Calculated properties

crystal & symmetry & case & functional & remark & result & measured \\
\hline
Hf₅Ni & P4/mmm, #123 & fixed Hf₅Pd cell & DFT-PBEsol & - & lowest optical phonon at the zone centre (negative if imaginary) 47.02 cm⁻¹ & - \\
RbTl₃Si₂Se₆ & P1, #1 & - & DFT (r2SCAN) & - & mean distance from Rb to its 8 nearest neighbours 3.644 Å & - \\
MgSiO3 post-perovskite & Cmcm & +2.25% shear strain between [010] and [100] & rigid-ion Morse (force field) & without LO-TO splitting & highest zone-center phonon 935 cm⁻¹ & unstrained MgSiO3 (R-3): highest zone-centre phonon 802 cm⁻¹ (powder, 293 K, Raman spectroscopy) \\
Mg₃MnO₄ & Pm3̄m, #221 & - & DFT (r2SCAN) & - & highest zone-centre vibration of the computed cell 602.0 cm⁻¹; largest spin moment on one atom 4.255 μB & - \\
Y₃AgAuIn & I4/mmm, #139 & - & DFT (r2SCAN) & - & density 7.772 g/cm³; mean distance to the nearest neighbour 3.131 Å; lattice constant a 5.131 Å; lattice constant c 22.28 Å; mean distance from Ag to its 8 nearest neighbours 3.124 Å; mean distance from Au to its 8 nearest neighbours 3.124 Å & - \\
TiS & P6₃/mmc, #194 & - & DFT-PBEsol & - & volume 14 Å³ per atom & volume 15.18 Å³/atom (diffraction) \\
BaNi₂SbAs & I4mm, #107 & - & PET-OMat-S (machine-learned potential) & without LO-TO splitting & highest zone-center phonon 225 cm⁻¹ & - \\
KAgF2 & P63/mmc & - & r2SCAN+D4 & - & formation energy -2.0 eV per atom & - \\